Calculated properties

| compound | space group | lab value | method | remark | result |
|---|---|---|---|---|---|
| I41/amd Mg2NF(101) on R-3m Bi2Te2Se(0001) | - | - | r2SCAN+rVV10 with HSE06 band edges | - | ΔEv (Mg₂NF relative to Bi₂Te₂Se) 0.310 eV; ΔEc (Mg₂NF relative to Bi₂Te₂Se) 3.69 eV |
| rhombohedral KSmS₂(0001) deposited on tetragonal ZrO₂(101) | - | - | r2SCAN+rVV10 | - | work of separation (WoS) 0.207 J m-2; minimum atom–atom distance between film and substrate 2.91 angstrom; interface dipole Δ -0.460 eV |
| cubic TaIr₃(111) deposited on fcc Pd(111) | - | - | r2SCAN+rVV10 | - | work of separation (WoS) 4.98 J m-2; minimum atom–atom distance between film and substrate 2.71 angstrom; contact potential difference Φ(TaIr₃) − Φ(Pd) 0.0913 eV |
| orthorhombic perovskite strontium zirconate | Pnma, #62 | formation enthalpy = -1768 kJ/mol, or -3.664 eV/atom (orthorhombic perovskite, powder, 298.15 K, emf third-law analysis combined with binary oxide data) | r2SCAN meta-GGA | - | formation enthalpy -3.59 eV per atom |
| R-3m NaLuS2(10-14) on Fm-3m CaF2(110), fit 2 | - | - | r2SCAN+rVV10 | - | work of separation (WoS) 0.989 J m-2; minimum atom–atom distance between film and substrate 2.20 angstrom; interface dipole Δ 1.48 eV |
| GeSe/WS₂ heterobilayer | - | - | r2SCAN+rVV10 | - | interlayer adhesion energy 19.3 meV/Å^2; interlayer distance 3.30 angstrom; interface dipole Δ -0.00437 eV |
| tetragonal Nb₃Si₂(100)/orthorhombic Te₂SO₇(010) contact | - | - | r2SCAN+rVV10 with HSE06 band edges | this method failed a lab check: a barrier's change between two metals on one substrate | barrier height ΦBn 1.91 eV; barrier height ΦBp 2.91 eV |
| lutetium selenide (Lu₂Se) | P6₃/mmc, #194 | - | r2SCAN meta-GGA | - | volume per atom 25.6 Å3/atom |
| cubic SrTiO₃(100) deposited on tetragonal SrTiN₂(001) | - | - | r2SCAN+rVV10 | - | work of separation (WoS) 3.20 J m-2; minimum atom–atom distance between film and substrate 2.05 angstrom; interface dipole Δ 2.71 eV |
| fcc Au(111) deposited on orthorhombic Ag₂O₃(010), fit 2 | - | - | r2SCAN+rVV10 | this method failed a lab check: work of separation | work of separation (WoS) 1.99 J m-2 |
| cubic YMg(100) deposited on tetragonal CdGeAs₂(100) | - | - | r2SCAN+rVV10 | - | minimum atom–atom distance between film and substrate 2.61 angstrom; interface dipole Δ -1.44 eV |
| Si(110) with a Hf₂Si overlayer | - | - | r2SCAN meta-GGA | - | energy per unit interface area 1.07 J m-2 |